DFT results

At the DFT-LDA level, Al<sub>3</sub>N<sub>2</sub>As [P6<sub>3</sub>mc] shows a V/N of 14 A^3/atom.

As measured, unstrained BaF2 (Fm-3m) has a volume of 19.86 Å³/atom (diffraction). At the optB88-vdW level, cubic BaF<sub>2</sub> [Fm-3m] (-0.8% isotropic strain within the (110) plane) shows a V/N of 20 A^3/atom.